Computed values

When the (001) facet of orthorhombic AuGa (Pnma, no. 62) (12.9 Å thick film) is calculated with optB88-vdW, the vacuum work function is 4.51 eV.
We ran PBEsol on a (10-10) film of Pd (about 9 Å thick, with Ru for the outermost Pd) and found that its D(E) averaged from about 0.2 eV below to about 0.2 eV above EF is 1.863 states/eV per atom.
When the (100) facet of orthorhombic WTiO4 (Pmn2_1, no. 31) (7.1 Å thick film) is calculated with PBEsol, the D(E) averaged from about 0.2 eV below to about 0.2 eV above EF is 0.423 states/eV per atom.
When monoclinic In4Ga2TeSe5 (Cm, no. 8) is calculated with PBE+D3(BJ) (remark: doubtful: the gap is so narrow that the bands may be inverted), the me* is 0.06 mₑ.
We ran PET-OMAD-S+D3(BJ) (machine-learned potential) on monoclinic MoSeTe (Pm, no. 6) and found that its Voigt–Reuss–Hill shear modulus is 39.28 GPa, its aggregate Young's modulus Y (VRH) is 98.84 GPa and its isotropic Poisson ratio (VRH) is 0.258.
We ran optB86b-vdW on the (101) surface of CdIn2Se4 (I-42m) (5.3 Å film) and found that its ionization potential is 5.95 eV.
When the (110) facet of cubic InN (F-43m, no. 216) (8.8 Å thick film) is calculated with r2SCAN+D3(BJ), the electron affinity is 4.73 eV. Experimentally, InN (P63mc) has an electron affinity of 5.8 eV.
When the (010) facet of orthorhombic Cd2HgSTe2 (Imm2, no. 44) (6.7 Å thick film) is calculated with r2SCAN, the electron affinity is 4.04 eV.
We ran PBEsol on a neutral Y vacancy in Y3SiF5 (P-62m) (27-atom cell) and found that its mean outward NN displacement Δr around the defect is 0.905 Å and its maximum atomic displacement in the host lattice is 1.791 Å.
We ran BLYP on Ni2GeO4 (Fd-3m) and found that its calculated largest Eg near the Fermi energy is 0.798 eV and its calculated ε(lowest unoccupied) − ε(highest occupied) is 0.798 eV.
We ran TPSS on a two-dimensional crystal of brucite (H2MgO2) (4 monolayers) and found that its ionization potential is 4.42 eV.
When the (11-20) surface of SnGeSeTe (R3m) (8.5 Å film) is calculated with MS2, the calculated energy gap is 0.79 eV.
We ran PBEsol on the (001) facet of monoclinic MgAl (P2/m, no. 10) (15.1 Å thick film) and found that its vacuum work function is 3.75 eV.
When trigonal Si2CGe (P3m1, no. 156) is calculated with PBE (remark: doubtful: it includes the strain energy of another functional's geometry), the heat of formation is 0.37 eV atom⁻¹.
When the (110) facet of GaSb (6.6 Å thick film) is calculated with PBE (remark: doubtful: the gap is so narrow that the bands may be crossed or inverted), the calculated minimum direct band gap is 0.526 eV. Experimentally, bulk GaSb (zincblende, F-43m) has a band gap of 0.75 eV (300 K, direct).
When the point defect Sb_{P} in a sheet of P (3.12% Sb-doped, at an in-plane biaxial strain of +0.8%) is calculated with r2SCAN (remark: doubtful), the ionization potential is 5.15 eV.
When rhombohedral ZnSnAsSb (R3m, no. 160) is calculated with PW91 (remark: doubtful: it includes the strain energy of another functional's geometry), the heat of formation is -0.02 eV atom⁻¹.
We ran PBEsol on the (010) facet of monoclinic In2Ga2AlAs5 (Cm, no. 8) (6.2 Å thick film) and found that its electron affinity is 4.75 eV.
When the (001) surface of GeSiO4 (P21) (7.1 Å film) is calculated with PBEsol+D3(BJ), the electron affinity is 5.18 eV.
We ran PBE on the (010) facet of monoclinic ordered HgS0.5Se0.5 (Cm, no. 8) (4.3 Å thick film) and found that its electron affinity is 3.79 eV.
We ran LDA on Sb3GaSe3STe2 (Cm) (remark: doubtful: it includes the strain energy of another functional's geometry) and found that its heat of formation is -0.22 eV atom⁻¹.
When trigonal SnW2MoS8 (P3m1, no. 156) is calculated with GFN1-xTB (tight binding), the D(E) averaged from about 0.4 eV below to about 0.4 eV above EF is 0.085 states/eV per atom.
When InSb is calculated with PBEsol (remark: doubtful: the k-mesh, or the interpolation on it, may be too coarse), the Voigt–Reuss–Hill shear modulus is 13.10 GPa, the aggregate Young's modulus Y (VRH) is 35.64 GPa, the C11 is 56.34 GPa, the C12 is 35.76 GPa, the C44 is 15.39 GPa and the isotropic Poisson ratio (VRH) is 0.361. Experimentally, it has a shear modulus of 22.1 GPa (isotropic average of measured elastic constants), a Young's modulus of 61.9 GPa (zincblende, isotropic polycrystal average), a C11 of 67.2 GPa (zincblende, 298 K), a C12 of 36.7 GPa (zincblende, 298 K), a C44 of 30.2 GPa (ZnS type, single crystal, adiabatic) and a Poisson's ratio of 0.298 (isotropic average of measured elastic constants).
When the point defect Ge_{Al} (site 2 of 3) in rhombohedral Al2O3 (R-3, no. 148) (6.25% Ge doping) is calculated with HSE06@PBE, the calculated largest Eg near the Fermi energy is 3.853 eV, the calculated ε(lowest unoccupied) − ε(highest occupied) is 1.222 eV, the total spin moment ms of the cell is 0.997 μB and the maximum spin magnetic moment on a single atom is 0.285 μB. In the lab, undoped Al2O3 (phase not stated) shows a band gap of 8.7 eV.